Computed values

When Y2AlVO7 (Cm) is calculated with PBE, the volume is 14 Å^3/atom. We ran PW91 on Ti2Mo2CN (I-4m2, no. 119) ((100) in-plane biaxial strain of +2.4%) and found that its near-Fermi-level density of states (DOS, window half-width ≈ 0.2 eV) is 0.798 states/eV per atom. In the lab, unstrained Cs4Au6S5 (P31m) shows a volume of 32.04 Å³/atom (diffraction). When Cs4Au6S5 (P31m) (+4.5% biaxial strain in the (0001) plane) is calculated with PET-MAD-S 1.6+D3(BJ) (machine-learned potential), the volume is 33 Å^3/atom. When ZnSnO3 (C2/m) (+3% uniaxial strain along [001]) is calculated with PBE, the volume is 13 Å^3/atom. We ran LDA on VMo3C2 (Pc, no. 7) ((001) in-plane biaxial strain of +2%) and found that its calculated band gap is 0.0 eV. When Al2AsPO8 (I-4, no. 82) is calculated with PBEsol, the cell parameter a is 7.156 Å, the c-axis lattice parameter is 14.99 Å, the crystal density is 2.490 g cm⁻³ and the average nearest-neighbor distance is 1.644 Å. We ran SevenNet-0 (machine-learned potential) on NaZn2 (P6/mmm) (at 16 GPa) and found that its volume is 15 Å^3/atom. When Sc2CO (R-3m, no. 166) is calculated with TPSS (remark: doubtful), the near-Fermi-level density of states (DOS, window half-width ≈ 0.2 eV) is 0.083 states/eV per atom. We ran HSE06 on GeSb2STe3 (R3m, no. 160) (remark: doubtful: the step to a band edge, which was taken from another method's bands, may not hold here) and found that its calculated band gap is 0.2 eV. We ran PBE+U on Ca2HfMnO6 (Fm-3m, no. 225) and found that its cell parameter a is 7.857 Å. We ran SevenNet-0 (machine-learned potential) on pyrochlore Bi2Sn2O7 (Fd-3m, no. 227) and found that its volume is 14 Å^3/atom. We ran PBE on PtAgCu4 (Cm) and found that its average Pt-site bond length (12 nearest neighbors) is 2.702 Å.